First-principles data

Crystal  Symmetry  Case  Theory  Remark  Volume [Å³ per atom]  measured
CsRb₄I₄Cl  Immm  -  PBEsol  -  46.9  -
nickel tin antimonide (Ni₂SnSb)  P-6m2  (0001)-plane biaxial strain: -1.2%  LAK  -  17.7  -
rubidium lithium chloride (RbLiCl₂)  Cmcm  -  LDA  -  24.3  -
hafnium nickel germanide (Hf₆NiGe₂)  P-62m  uniaxial [0001] strain of -1%  PBEsol  -  18.4  -
intermetallic Zr₃RuCd₂  P4/mmm  -  PBEsol  -  19.6  -
yttrium cobalt ruthenium phosphide (Y₂Co₃RuP₄)  C222  -  PBEsol  -  13.8  -
KScPo₂  P6₃/mmc  -  PBEsol  -  33.9  -
TeO₃  P6₃22  -  optB88-vdW  -  11.4  TeO3 (R-3c): volume 11.27 Å³/atom (diffraction)
barium strontium gold phosphide (BaSrAuP)  F-43m  -  LDA  -  26.6  -
AlN  Fm-3m  -3% biaxial strain in the (110) plane  PBEsol  -  7.9  unstrained AlN (P63mc): volume 10.43 Å³/atom (diffraction)
calcium indium oxide (Ca₃In₂O₆)  I4/mmm  P = 6 GPa  r2SCAN  -  13.8  -
ZrVNi2Ge4  P4mm  -  HSE06  doubtful  15.1  -